HfMoN2 (P-3m1) / AM05 / average DOS within approximately ±0.2 eV of the Fermi level 0.318 states/eV per atom
In (I4/mmm) / r2SCAN / atomic volume 26.2 Å^3/atom; vs observed: volume = 25.49 Å³/atom (diffraction)
MnFeNi (P3m1), [0001], [1-100] shear strain component = +5.4% / WC / average DOS within approximately ±0.2 eV of the Fermi level 1.272 states/eV per atom / average Fermi velocity 2.806 10⁵ m/s
InGaAlSb3 (Imm2), (100)-plane biaxial strain: +2% / PBEsol / calculated electronic band gap 0.00 eV
Ga3PAs2 (Imm2) / B3LYP / calculated lowest direct bandgap 2.003 eV
10H-ZnS (P63mc), at 4.5 GPa / r2SCAN+D3(BJ)-ATM / electron effective mass 0.21 m₀; vs observed: ZnS (phase not stated) at ambient pressure: electron mass = 0.28 m_e (at Γ)
In2Te3 (Cc) / HSE06@PBE / calculated lowest direct bandgap 1.140 eV; vs observed: In2Te3 (F-43m): smallest direct gap = 1.14 eV (298 K)
PtNiAl3 (P3m1) / r2SCAN / average DOS within approximately ±0.2 eV of the Fermi level 0.192 states/eV per atom
Pb2ZrTiO6 (Imm2), [010], [001] shear strain component = +4.5% / WC / calculated lowest direct bandgap 2.675 eV
Hf2ZrSiO8 (I-4m2) / B3LYP / calculated lowest direct bandgap 6.249 eV
cubic perovskite NaTaO3, P = 8 GPa / HSE06@PBE / calculated electronic band gap 4.22 eV; vs observed: NaTaO3 (perovskite, Pnma) at ambient pressure: band gap = 4.0 eV (powder, solid-state synthesis at 850 °C)
LiBiO3 (R-3c) / MACE-MPA-0 (machine-learned potential) / bulk modulus 105 GPa
Al5PAs4 (I-4), (001)-plane biaxial strain: -4.5% / PBEsol / total energy per atom referenced to zero strain 34.80 meV per atom / mean biaxial stress (tension positive) -5.782 GPa
rhombohedral LiNbO3 (R3c), P = 3 GPa / HSE06@PBE / calculated lowest direct bandgap 5.558 eV; vs observed: LiNbO3 (R3c) at ambient pressure: smallest direct gap = 3.8 eV (single crystal, optical absorption)
MnBi2Te4 (R-3m), +1.5% biaxial strain in the (0001) plane / LDA / highest spin magnetic moment among all atomic sites 4.636 μB; vs observed: unstrained MnBi2Te4 (R-3m): ordered moment = 4.04 μB (for Mn, 10 K, neutron powder diffraction)
TaP (I41md) / PET-OMAD-S (machine-learned potential) / wavenumber of the lowest-lying optical phonon at the Brillouin zone centre (negative if imaginary) 134.7 cm^-1